Calculated properties

When chalcopyrite MgSnP2 is calculated with HSE06, the calculated electronic band gap is 2.10 eV.

When Sn3WO6 (R3) is calculated with PBE, the calculated electronic band gap is 1.09 eV.

When ScIrTe (F-43m) is calculated with HSE06, the calculated electronic band gap is 0.19 eV.

We ran r2SCAN on NaIOF2 (Cmcm) and found that its calculated electronic band gap is 2.77 eV.

We ran r2SCAN on Tl5SbO5 (Cmc21) and found that its calculated electronic band gap is 1.70 eV.

When Cs2PbGeCl6 (R3) is calculated with HSE06, the calculated electronic band gap is 2.68 eV.

We ran HSE06 on Rb4Cd5O7 (C2/c) and found that its calculated electronic band gap is 2.02 eV.

We ran HSE06 on GeBrF (P212121) and found that its calculated electronic band gap is 4.29 eV.

When PmTaO4 (P21/c) (start: r²SCAN) is calculated with GW (G0W0@r²SCAN) (remark: 4f levels left out), the calculated electronic band gap is 5.68 eV.

When Sr3Mn4Hg2P6 (C2/m) is calculated with r²SCAN+rVV10, the calculated electronic band gap is 0.67 eV.

We ran HSE06 on Pb2WO5 (C2/c) and found that its calculated electronic band gap is 2.97 eV. In the lab, Pb2WO5 (C2/c) shows a band gap of 3.4 eV (powder, UV/Vis reflectance edge).

We ran HSE06 on Na2HfCl6 (P-31m) and found that its calculated electronic band gap is 5.45 eV.

We ran r2SCAN on Hf4TaN5 (R-3m) and found that its calculated electronic band gap is 0.00 eV.

When KAcZr2O6 (Cm) is calculated with r2SCAN, the calculated electronic band gap is 4.14 eV.

We ran HSE06 on Be2AlTe2Cl3 (C2) and found that its calculated electronic band gap is 4.36 eV.

When CaBiBr2 (P-3m1) is calculated with rev-vdW-DF2, the calculated electronic band gap is 0.18 eV.